Simulation summary

Experimentally, ZnO (P63mc) has a highest zone-centre phonon of 552 cm⁻¹ (the silent B1 mode, at 10 K, by inelastic neutron scattering, on a single crystal). With PBEsol, we obtain for B3 zinc monoxide (remark: without LO-TO splitting) a highest-frequency Γ mode without LO–TO splitting of 386 1/cm. With HISS, we obtain for Zr2V3Mn intermetallic [R-3m, rhombohedral] (remark: without LO-TO splitting) a highest-frequency Γ mode without LO–TO splitting of 297 1/cm. Calculations on SrHfIrAl [F-43m] with BEEF-vdW (remark: without LO-TO splitting) yield a highest-frequency Γ mode without LO–TO splitting of 263 1/cm. With rVV10, we obtain for ditin trisulfide (Sn2S3) [P-3m1, trigonal] (remark: without LO-TO splitting) a highest-frequency Γ mode without LO–TO splitting of 270 1/cm. With r2SCAN, we obtain for HgZn2SSe2 [P3m1] (remark: without LO-TO splitting) a highest-frequency Γ mode without LO–TO splitting of 307 1/cm. Calculations on Ba3Sc2Cu2O5Se2 [I4/mmm, tetragonal] (at the lattice parameters of Ba3Sc2Cu2O5S2) with r2SCAN (remark: without LO-TO splitting) yield a highest-frequency Γ mode without LO–TO splitting of 740 1/cm. Calculations on AlGeO3 [P-31m] with PBEsol (remark: without LO-TO splitting) yield a highest-frequency Γ mode without LO–TO splitting of 791 1/cm. With r2SCAN, we obtain for the scandium iron oxide Sc3FeO [Pm-3m, cubic] (under biaxial strain of -1.5% in the (111) plane, other dimensions fixed) (remark: without LO-TO splitting) a highest-frequency Γ mode without LO–TO splitting of 489 1/cm. Calculations on the molybdenum tungsten nitride Mo3WN2 [Pmm2, orthorhombic] (uniaxial [001] strain of +2%, laterally clamped) with PBEsol (remark: without LO-TO splitting) yield a highest-frequency Γ mode without LO–TO splitting of 562 1/cm. As measured, KN3 (I4/mcm) has a highest zone-centre phonon of 2030 cm⁻¹ (powder, IR spectroscopy). Calculations on potassium azide (KN3) [R-3m, rhombohedral] with PBEsol (remark: without LO-TO splitting) yield a highest-frequency Γ mode without LO–TO splitting of 2171 1/cm. With WC, we obtain for the lead zinc selenide Pb3ZnSe4 [Amm2, orthorhombic] (remark: without LO-TO splitting) a highest-frequency Γ mode without LO–TO splitting of 171 1/cm. Calculations on the cadmium yttrium selenide CdY4Se7 [Cm, monoclinic] (at the lattice parameters of MgY4Se7) with r2SCAN (remark: without LO-TO splitting) yield a highest-frequency Γ mode without LO–TO splitting of 227 1/cm. With r2SCAN, we obtain for W3Fe intermetallic [Cmmm, orthorhombic] (remark: without LO-TO splitting) a highest-frequency Γ mode without LO–TO splitting of 267 1/cm. With PBEsol, we obtain for VRuIrPt [Pmmm] (remark: without LO-TO splitting) a highest-frequency Γ mode without LO–TO splitting of 229 1/cm. Calculations on Zr6NiGa2 intermetallic [P-62m, hexagonal] (under 6 GPa pressure) with PBEsol (remark: without LO-TO splitting) yield a highest-frequency Γ mode without LO–TO splitting of 240 1/cm. Calculations on the magnesium mercury zinc selenide MgHgZn2Se4 [P-4m2, tetragonal] (under biaxial strain of -1.5% in the (001) plane) with r2SCAN (remark: without LO-TO splitting) yield a highest-frequency Γ mode without LO–TO splitting of 328 1/cm.